{"compound": "TiMnO3", "space_group": "R3c", "system": "-2.4% biaxial strain in the (0001) plane", "method": "LAK", "maximum spin magnetic moment on a single atom [μB]": 4.404, "lab value": "unstrained TiMnO3 (R3c): ordered moment 3.9 μB (for Mn, at 2 K, by neutron diffraction)"}
{"compound": "VOI", "space_group": "P2/c", "method": "r²SCAN+rVV10", "maximum spin magnetic moment on a single atom [μB]": 1.853}